{"formula": "tetragonal MnCuAs", "sg": "P4/nmm", "xc": "DFT-r2SCAN", "K/G": 2.40, "longitudinal sound velocity [km s⁻¹]": 4.33, "transverse speed of sound [km s⁻¹]": 2.24, "mean acoustic wave velocity [km s⁻¹]": 2.51, "Debye temp. [K]": 303, "minimum lattice thermal conductivity [W/m·K]": 0.80, "observed": "MnCuAs (orthorhombic TiNiSi-type, Pnma): Debye temperature 274 K (single crystal, calorimetric, low-temperature heat capacity fit)"}